{"compound": "MgZn2O3", "space_group": "P-3m1", "system": "neutral missing magnesium atom, simulation box of 48 atoms", "measured": "MgZn2O3 (alloy, P63mc): band gap = 3.99 eV (film, optical transmission)", "method": "PBE0", "remark": "doubtful: the moment doesn't fit the electron count, so bands are partly filled on this k-mesh", "calculated widest gap near the Fermi level [eV]": 2.874, "calculated gap between filled and empty levels [eV]": 0.000, "net spin moment of the cell [μB]": 1.5, "largest spin moment on one atom [μB]": 0.221}
{"compound": "Ta2CrRu", "space_group": "Fm-3m", "system": "gold-for-ruthenium substitution, 1 of 8 replaced", "method": "r²SCAN+rVV10", "density of states within about 0.4 eV of the Fermi level [states/eV per atom]": 0.419}